Compound, Space group, measured, Method, Remark, Result
ScAg5, P4/mmm, -, HSE06, without LO-TO splitting, top zone-centre optical mode 190 1/cm
monoclinic Ba2GeSe4, P21/m, volume = 30.72 Å³/atom (diffraction), PBEsol, -, mean atomic volume 30.0 A^3/atom